DFT results

t-hafnia, -1% equibiaxial strain in (001)
functional: MACE-MPA-0 (machine-learned potential)
volume: 11.1 Å³ per atom
lab value: unstrained HfO2 (P21/c): volume = 11.53 Å³/atom (diffraction)

PbB2GeO6 (space group R-3, rhombohedral), -1.5% equibiaxial strain in (0001)
functional: DFT (PBE)
volume: 11.3 Å³ per atom

Ga2SrLi2 (space group I4/mmm, tetragonal), +3% equibiaxial strain in (001)
functional: SCAN
volume: 22.9 Å³ per atom

Cd4S3Se (space group P-43m), -2% uniaxial strain along [110]
functional: Stillinger-Weber (force field)
volume: 25.2 Å³ per atom